When intermetallic Co₂IrZn [P4/mmm, #123] is calculated with BEEF-vdW, the net magnetization is 1.02 Bohr magnetons per atom.
We ran r²SCAN+SOC on TaRe₂S₅Se [P3m1, #156] and found that its net magnetization is 0.15 Bohr magnetons per atom.
We ran mTASK on barium vanadium nickel phosphide (BaVNiP₂) [I-4m2, #119] ((110) in-plane biaxial strain of +1.6%, no out-of-plane cell relaxation) and found that its net magnetization is 0.22 Bohr magnetons per atom.
We ran r²SCAN+rVV10 on cobalt palladium silicide (CoPdSi) [F-43m, #216] (same cell size and shape as IrPdSi) and found that its net magnetization is 0.13 Bohr magnetons per atom.
When CuAgCoBr4 [I-4] (+3% uniaxial strain along [110]) is calculated with hybrid DFT (HSE06), the net magnetization is 0.43 Bohr magnetons per atom.
We ran DFT (PBEsol) on ZnZrIrNi [F-43m] (on the lattice of MgZrIrNi) (remark: doubtful) and found that its net magnetization is 0.00 Bohr magnetons per atom.
We ran DFT (PBEsol) on FeCuC5N6O [I4mm] (-2.4% biaxial strain in the (001) plane) and found that its net magnetization is 0.07 Bohr magnetons per atom.
When iron germanide (Fe₉Ge) [C2/m, #12] (under an applied pressure of 10 GPa) is calculated with HISS, the net magnetization is 2.43 Bohr magnetons per atom.
When gadolinium bismuth oxide (Gd₂BiO₂) [I4/mmm, #139] ((001) plane strained biaxially by +2%) is calculated with BLYP+U, the net magnetization is 2.80 Bohr magnetons per atom.
We ran TM on intermetallic YZrCu₂ [Fm-3m, #225] (remark: doubtful) and found that its net magnetization is 0.18 Bohr magnetons per atom.
We ran r²SCAN+SOC on iron aluminum germanide (Fe₃Al₂Ge) [P-3m1, #164] (remark: doubtful) and found that its net magnetization is 0.17 Bohr magnetons per atom.
We ran WC on Heusler TaCo₂Al (uniaxial strain ∥ [110]: -1.5%) and found that its net magnetization is 0.48 Bohr magnetons per atom. In the lab, unstrained TaCo2Al (L2_1, Fm-3m) shows a saturation moment per atom of 0.375 μB.
We ran DFT (PBEsol) on vanadium titanium selenide (VTi₂Se₆) [R-3, #148] (same cell size and shape as SnTi₂Se₆) and found that its net magnetization is 0.15 Bohr magnetons per atom.
When Mn₃HgS₃Te [Pmm2, #25] (same cell size and shape as Mg₃HgS₃Te) is calculated with DFT (r2SCAN), the net magnetization is 1.88 Bohr magnetons per atom.
When PtNi5 [P-6m2] (+0.75% biaxial strain in the (0001) plane) is calculated with hybrid DFT (HSE06), the net magnetization is 0.98 Bohr magnetons per atom.
When intermetallic MnCo₂Sn₃ [Cmmm, #65] ((100) plane strained biaxially by +1%) is calculated with DFT (PBEsol), the net magnetization is 0.52 Bohr magnetons per atom.
We ran r²SCAN+rVV10 on MnS2 [R-3m] (+3.6% biaxial strain in the (0001) plane) and found that its net magnetization is 1.00 Bohr magnetons per atom.
When cobalt aluminum indium germanide (Co₄AlIn₂Ge) [Pmmm, #47] is calculated with optB86b-vdW, the net magnetization is 0.24 Bohr magnetons per atom.
We ran vdW-DF2 on rubidium osmium fluoride (RbOsF₆) [R-3m, #166] and found that its net magnetization is 0.38 Bohr magnetons per atom.
When cubic perovskite SrFeO₃ ((110) plane strained biaxially by +3%) is calculated with LDA+SOC, the net magnetization is 0.69 Bohr magnetons per atom. When unstrained SrFeO3 (Pm-3m) is measured, the saturation moment per atom is 0.7 μB (in a saturating field, 4 K, pulsed-field magnetization along [111]).
We ran hybrid DFT (HSE06) on XA-type Mn₂FeAl (same cell size and shape as Mn₂FeGa) and found that its net magnetization is 2.82 Bohr magnetons per atom.
When intermetallic VRh₂Sn [I4/mmm, #139] is calculated with optPBE-vdW, the net magnetization is 0.32 Bohr magnetons per atom.
When intermetallic TiIn₆ [Fm-3m, #225] (same cell size and shape as ZrIn₆) is calculated with DFT (PBEsol) (remark: doubtful), the net magnetization is 0.00 Bohr magnetons per atom.
We ran rVV10 on MnGe₂I₆ [C2/m, #12] (same cell size and shape as MgGe₂I₆) and found that its net magnetization is 0.56 Bohr magnetons per atom.